Computed values

We ran DFT (r2SCAN) on tetragonal Rb2AgAuC4 (rubidium silver gold carbide) in P-4m2 (2 + 2 superlattice) and found that its electron band mass is 0.36 m_e.
When monoclinic InBiV2O8 (indium bismuth vanadium oxide) in P2/c (2 + 2 superlattice) is calculated with vdW-DF-cx, the electron band mass is 1.30 m_e.
We ran AK13 on monoclinic SnMg2SiN4 in Pm (2 + 2 superlattice) and found that its electron band mass is 0.34 m_e.
We ran AM05 on cubic calcium metagermanate perovskite and found that its electron band mass is 0.20 m_e.
We ran hybrid DFT (HSE06) on orthorhombic CsAuSe (cesium gold selenide) in Cmcm and found that its electron band mass is 0.39 m_e.
When orthorhombic indium monoselenide in Pnnm is calculated with DFT (PBEsol) (remark: doubtful: it relaxed to a cell whose proportions differ from the given one's by over 8%), the electron band mass is 0.15 m_e. Measurements on InSe (phase not stated) find an electron mass of 0.143 m_e.
When trigonal SrNa2SeS in P3m1 (3 + 3 superlattice) is calculated with hybrid DFT (HSE06), the electron band mass is 0.26 m_e.
When LuHBr2 in P63/mmc is calculated with TASK, the electron band mass is 1.08 m_e.
When monoclinic SnMgSbAs in Cc is calculated with MS-B86bl, the electron band mass is 0.07 m_e.
When PbHfO3 in Amm2 is calculated with vdW-DF-C09, the electron band mass is 0.32 m_e.
We ran vdW-DF3-opt1 on monoclinic In2SeS in P2/m (1 + 1 superlattice) (remark: doubtful: it relaxed to a cell whose proportions differ from the given one's by over 8%) and found that its electron band mass is 0.20 m_e.
We ran BEEF-vdW on monoclinic YLuTa2S8 (yttrium lutetium tantalum sulfide) in P2/m (1 + 1 superlattice) and found that its electron band mass is 0.39 m_e.
When tetragonal CdSiN2 in I-42d is calculated with TM, the electron band mass is 0.31 m_e.
When rhombohedral cesium tin triiodide in R3m is calculated with DFT (PBEsol) (remark: doubtful: the k-mesh, or the interpolation on it, may be too coarse), the electron band mass is 0.25 m_e.
When orthorhombic InGaP2 (indium gallium phosphide) in Cmmm (1 + 1 superlattice) is calculated with mBJ (remark: doubtful), the electron band mass is 0.36 m_e. As measured, InGaP2 (alloy, F-43m) has an electron mass of 0.092 m_e (film, optically detected cyclotron resonance).
We ran DFT (PBEsol) on triclinic InGaV2O8 (indium gallium vanadium oxide) in P-1 (2 + 2 superlattice) (remark: doubtful) and found that its electron band mass is 2.21 m_e.
We ran DFT (r2SCAN) on tetragonal Li2RbTlTeSe in P4mm (1 + 1 superlattice) and found that its electron band mass is 0.49 m_e.
We ran hybrid DFT (HSE06) on monoclinic KCsCAs2 in C2/m (4 + 4 superlattice) (remark: doubtful) and found that its electron band mass is 1.24 m_e.
We ran DFT (PBEsol) on orthorhombic RbKAuP (rubidium potassium gold phosphide) in Ama2 and found that its electron band mass is 0.32 m_e.
When LaLuV2O8 in P2/c (2 + 2 superlattice) is calculated with DFT (PBEsol), the electron band mass is 1.16 m_e.
We ran DFT (PBEsol) on tetragonal ZnSiSb2 in I-42d (remark: doubtful) and found that its electron band mass is 0.14 m_e.
When SiGeS4 in I-4 (1 + 1 superlattice) is calculated with hybrid DFT (HSE06), the electron band mass is 1.06 m_e.
When hexagonal RbZnAs (rubidium zinc arsenide) in P63/mmc is calculated with DFT (r2SCAN), the electron band mass is 0.08 m_e.
We ran mBJ on tetragonal RbCuC2 (rubidium copper carbide) in P42/mmc and found that its electron band mass is 0.52 m_e.
We ran DFT (PBEsol) on monoclinic BiCs2SbTe4 in Pm (1 + 1 superlattice) and found that its electron band mass is 0.14 m_e.
We ran PBEsol+U on In2NbVO8 in Amm2 (1 + 1 superlattice) (remark: doubtful) and found that its electron band mass is 1.95 m_e.
When α-silver gallium oxide is calculated with WC, the electron band mass is 0.32 m_e.
We ran DFT (r2SCAN) on monoclinic MgPb2SnSe4 (magnesium lead tin selenide) in C2/m and found that its electron band mass is 0.23 m_e.
We ran hybrid DFT (HSE06) on monoclinic Ge4N4SO in Cm and found that its electron band mass is 0.29 m_e.
We ran DFT (r2SCAN) on orthorhombic BaSrSn2N4 (barium strontium tin nitride) in P2221 (2 + 2 superlattice) and found that its electron band mass is 0.28 m_e.
When scheelite-type strontium molybdate is calculated with MS-PBEl, the electron band mass is 2.54 m_e.
We ran DFT (PBEsol) on monoclinic KZrO3 (potassium zirconium oxide) in C2/m and found that its electron band mass is 0.99 m_e.